Simulation summary

[DFT (LDA)] InAu₃Se₂ (Pmmm) (remark: doubtful: the k-mesh, or the interpolation on it, may be too coarse): mean density of states in a window of roughly ±0.2 eV centred on E_F = 0.357 states/eV per atom
[PET-OMat-S (machine-learned potential)] Ge₂YGaTe₅ (R3m) (remark: doubtful: it includes the strain energy of another functional's geometry): formation enthalpy = -0.5 eV/atom
[MACE-MPA-0 (machine-learned potential)] WFeCo₂P₂ (Pmc2₁) (remark: without LO-TO splitting): highest-frequency Γ mode without LO–TO splitting = 421 cm⁻¹
[EAM (force field)] CoAgCu₃ (Imm2) (remark: doubtful: it relaxed to a cell whose proportions differ from the given one's by over 8%): bulk modulus B = 126 GPa
[DFT-PBE] Cs2O (R-3m), -2% biaxial strain in the (0001) plane: mean atomic volume = 38 Å^3/atom [experimental value: unstrained Cs2O (R-3m): volume = 33.10 Å³/atom (diffraction)]
[DFT-PBEsol] MnFePtNi (Pmmm): unit cell dimension a = 3.646 Å, b-axis lattice constant = 3.666 Å, cell parameter along the c axis = 3.690 Å, ρ_calc = 12.27 g/cc, average nearest-neighbour interatomic distance = 2.585 Å, minimum distance from Ni to its nearest neighbors = 2.585 Å
[DFT-PBEsol] NbW₂Mo₂Si₁₀ (Fmmm): mean density of states in a window of roughly ±0.4 eV centred on E_F = 0.214 states/eV per atom
[PET-OMat-S (machine-learned potential)] CaYAl₈ (Cmmm): formation enthalpy = -0.2 eV/atom
[PET-OMat-S (machine-learned potential)] Ga₂AlPSb₂ (P3m1) (remark: without LO-TO splitting): highest-frequency Γ mode without LO–TO splitting = 406 cm⁻¹
[DFT-PBE] paraelectric LiNbO3 (R-3c): directional harmonic mean hole mass ⟨1/m_h*⟩⁻¹ = 1.830 m₀
[DFT-PBEsol] hexagonal-diamond Ge: bulk modulus B = 67 GPa [experimental value: Ge (diamond, Fd-3m): bulk modulus = 75 GPa (single crystal, adiabatic)]
[DFT-PBE] Ag₃Ni (Pm3̄m): average Fermi velocity = 4.716 10⁵ m/s, Voigt–Reuss–Hill shear modulus = 28.55 GPa, E_Hill = 78.98 GPa, c11 = 128.2 GPa, c12 = 105.0 GPa, c44 = 51.31 GPa
[DFT-PBE] WTi₃O₈ (Cmmm): mean density of states in a window of roughly ±0.4 eV centred on E_F = 0.492 states/eV per atom
[DFT (r2SCAN)] Ge₆SiO₈ (P6₃mc) (remark: doubtful): effective mass of electrons = 0.59 m₀
[DFT (LDA)] Ti4CN3 (Pm-3m): calculated band gap E_g = 0.0 eV
[DFT-PBE] HfIr₃ (Pm3̄m): bulk modulus B = 280 GPa [experimental value: bulk modulus = 297.9 GPa (sound velocity)]
[PBE0@PBE] CdHg₂Te₃ (C2): calculated minimum direct band gap = 1.579 eV
[DFT-PBEsol] SnWO3, sheet: work function φ = 3.8 eV
[DFT-PBEsol] Hf₃SiO₈ (Immm), (100) plane strained biaxially by -2.25%, remaining dimensions unchanged: directional harmonic mean hole mass ⟨1/m_h*⟩⁻¹ = 1.631 m₀, ΔE vs. the undeformed cell = 19.65 meV/atom, mean in-plane stress σ_∥ (positive = tensile) = -12.72 GPa
[DFT-PBE] LaHf₃Bi₅ (P6̄2m), under 3 GPa pressure: mean atomic volume = 38 Å^3/atom
[DFT-PBEsol] CdZnTe2 (R3m), -1.5% biaxial strain in the (0001) plane: ΔE vs. the undeformed cell = 3.413 meV/atom, mean in-plane stress σ_∥ (positive = tensile) = -1.221 GPa
[DFT-PBEsol] ordered AlP₀.₂₅As₀.₅Sb₀.₂₅ (Cm): directional harmonic mean hole mass ⟨1/m_h*⟩⁻¹ = 0.242 m₀, Voigt–Reuss–Hill shear modulus = 37.35 GPa, E_Hill = 94.99 GPa, Hill-averaged Poisson ratio = 0.272, theoretical Vickers hardness (H_v, empirical model) = 5.640 GPa
[PET-OMat-S+D3(BJ) (machine-learned potential)] ordered In₀.₇₅Ga₀.₂₅Se (P3m1): mean atomic volume = 28 Å^3/atom
[DFT-PBEsol] TaNb2N3 (P-6m2): mean atomic volume = 11 Å^3/atom